Calculated properties

Ag2HfSO6 [Fm-3m] (at 5 GPa) was studied in hybrid DFT (HSE06), where its me* equals 0.35 m_0.
MnFe2Ni [P4/mmm] was studied in MEAM (force field), where its shear modulus (VRH average) equals 51.51 GPa, its isotropic Young's modulus in the Voigt–Reuss–Hill (VRH) scheme equals 139.7 GPa, its c11 equals 254.8 GPa, its c12 equals 96.09 GPa, its c13 equals 141.4 GPa and its c33 equals 194.2 GPa.
monoclinic Li2NiBr5 [Cm, No. 8] ((010) plane strained biaxially by +1.6%, remaining dimensions unchanged) was studied in DFT-PBEsol (remark: doubtful: the gap is so narrow that the bands may be inverted), where its hole eff. mass (directional harmonic avg.) equals 0.303 m_0.
hexagonal Mn6NiBi2 [P-62m, No. 189] ((10-10) plane strained biaxially by -3%, remaining dimensions unchanged) was studied in DFT (r2SCAN), where its nearest-neighbor distance averaged over all atoms equals 2.558 Å, its minimum distance from Mn to its nearest neighbors equals 2.436 Å and its longest Mn bond length in the first coordination shell equals 2.534 Å.
Within DFT-PBEsol, tetragonal Cd4ZnO5 [I4, No. 79] is found to have a V/N of 12.4 Å³ per atom.
tetragonal AuCu2Mg [I-4m2, No. 119] was studied in r2SCAN+SOC, where its density of states N(E) averaged over approximately EF ± 0.2 eV equals 0.294 states/eV per atom and its Fermi-surface average of vF equals 10.81 10⁵ m/s.
Within DFT-PBEsol, orthorhombic ScPtCoCu [Pmmm, No. 47] is found to have a V/N of 13.6 Å³ per atom.
Within PET-OMAD-S (machine-learned potential), Sc2PdSi2 [C2/m] is found to have a formation energy of -1.00 eV per atom.
cubic TaMo [Fd-3m, No. 227] was studied in PET-OMat-S (machine-learned potential), where its vL (polycrystal) equals 4.745 km/s, its isotropic aggregate VS equals 2.155 km/s and its Debye temperature from elastic wave velocities equals 281.9 K.
Within hybrid DFT (HSE06), monoclinic RbK2Tl3I6 [C2/m, No. 12] is found to have a V/N of 46.5 Å³ per atom.
Within r2SCAN+D3(BJ), monoclinic C6F4I2 [P2_1/c, No. 14] (external pressure of 0.5 GPa) is found to have a theoretical band-gap energy of 3.24 eV.
monoclinic Sn2SeTe [Cm, No. 8] (-1% [100] uniaxial strain) was studied in r2SCAN+rVV10, where its hole eff. mass (directional harmonic avg.) equals 0.156 m_0, its elastic strain energy equals 0.535 meV atom⁻¹ and its uniaxial stress σ (positive in tension) equals -0.550 GPa.
TaVSi6C8 [Pm] (+3% uniaxial strain along [100]) was studied in TM, where its theoretical band-gap energy equals 0.00 eV.
Within PBEsol+SOC, LaSn [Pm-3m] is found to have a density of states N(E) averaged over approximately EF ± 0.2 eV of 1.456 states/eV per atom.
Within DFT (LDA), orthorhombic In2ZnN [Cmcm, No. 63] (-1.5% [100] uniaxial strain) is found to have a density of states N(E) averaged over approximately EF ± 0.2 eV of 0.217 states/eV per atom.
Within DFT (r2SCAN), ilmenite-type calcium tin oxide (+0.75% shear, axes [1-100] and [11-20]) is found to have a theoretical band-gap energy of 3.73 eV. When unstrained CaSnO3 (R-3) is measured, the band gap is 4.4 eV (powder, optical absorption).
Within PBE+U, CsRbV2F8 [P4/nmm] is found to have a largest single-site spin moment (m_max) of 1.890 Bohr magnetons.
hexagonal V2MoSe6 [P-6m2, No. 187] (+2% [11-20] uniaxial strain, lateral dimensions fixed) was studied in rev-vdW-DF2, where its largest single-site spin moment (m_max) equals 0.849 Bohr magnetons, its elastic strain energy equals 3.625 meV atom⁻¹ and its uniaxial stress σ (positive in tension) equals 2.795 GPa.
Within DFT-PBEsol, rhombohedral Pb4SnSe2Te3 [R-3m, No. 166] (under biaxial strain of +2.25% in the (0001) plane) is found to have a theoretical lowest direct bandgap of 0.440 eV.
Within HSE06+BSE, hexagonal xenon [P6_3/mmc, No. 194] is found to have a binding energy of the lowest Q = 0 exciton of 1.554 eV, a spectral position of the lowest-energy bright exciton of 5.828 eV and a BSE refractive index at 589 nm of 1.602. As measured, Xe (solid, Fm-3m) has an exciton binding energy of 1.02 eV (depends on the exciton model applied) and a refractive index of 1.49 (at 488 nm, 60 K).
ZrTiZnGa [I-4m2] was studied in rSCAN (remark: doubtful: it includes the strain energy of another functional's geometry), where its formation energy equals -0.41 eV per atom.
monoclinic BaSrCu3O5 [C2/m, No. 12] (ordered, space group C2/m, 100% unlike pairs) was studied in r2SCAN-L (remark: doubtful: it includes the strain energy of another functional's geometry), where its formation energy equals -1.61 eV per atom.
Within PET-OMAD-S (machine-learned potential), Ir5Au [P4/mmm] is found to have a shear modulus (VRH average) of 155.7 GPa, an isotropic Young's modulus in the Voigt–Reuss–Hill (VRH) scheme of 399.2 GPa, a c11 of 594.8 GPa, a c12 of 154.3 GPa, a c13 of 206.0 GPa and a c33 of 442.1 GPa.
Within MACE-MPA-0 (machine-learned potential), orthorhombic trichromium dicarbide [Cmcm, No. 63] (+2.4% [010] uniaxial strain) is found to have an elastic strain energy of 4.387 meV atom⁻¹ and a uniaxial stress σ (positive in tension) of 6.787 GPa.